Ir2CuAl (P4/mmm)
functional: r²SCAN
average volume per atom: 13 Å³ per atom

WMg3N4 (C2/m, no. 12)
functional: r²SCAN
average volume per atom: 12 Å³ per atom

C4H12Cl2PtS2 (P21/c), at 0.5 GPa
functional: HSE06+D3
average volume per atom: 11 Å³ per atom

SrCaPd2Al4Si2 (C2), +2.4% biaxial strain in the (100) plane
functional: PET-OMat-S (machine-learned potential)
average volume per atom: 20 Å³ per atom

C10H14O4Pt (P-1, no. 2)
functional: r2SCAN+D3(BJ)
average volume per atom: 9 Å³ per atom
measured: volume = 9.54 Å³/atom (200 K, diffraction)

PbPd (Pnma, no. 62)
functional: PBEsol
average volume per atom: 21 Å³ per atom

WPt2Al4 (R-3m)
functional: PBEsol
average volume per atom: 16 Å³ per atom

LuPo (Fm-3m, no. 225)
functional: optB88-vdW
average volume per atom: 30 Å³ per atom
measured: volume = 29.20 Å³/atom (diffraction)